First-principles data

Calculations on Al3IrHf2 (R-3m) with M06-SX yield an electronic density of states near the Fermi level (within about 0.2 eV) of 0.327 states/eV per atom.
Calculations on ottemannite (Sn2S3) (Pnma) (+0.5% uniaxial strain along [010]) with DFT-r2SCAN yield a minimum optical phonon frequency ω_min at the Γ point (imaginary modes negative) of 27.39 cm⁻¹.
Calculations on burnt lime (CaO) (P63/mmc) with PET-OMAD-S (machine-learned potential) (remark: without LO-TO splitting) yield a top zone-centre optical mode of 378 cm⁻¹. When CaO (Fm-3m) is measured, the highest zone-centre phonon is 295 cm⁻¹ (infrared dielectric response).
Calculations on In2Al2P3Bi (Amm2) with DFT-r2SCAN yield a minimum optical phonon frequency ω_min at the Γ point (imaginary modes negative) of 40.90 cm⁻¹, a directionally averaged lattice thermal conductivity κL at room temperature of 12.44 W/(m K) and a Tr(κL)/3 at room temperature with zero isotopic mass variance of 12.45 W/(m K).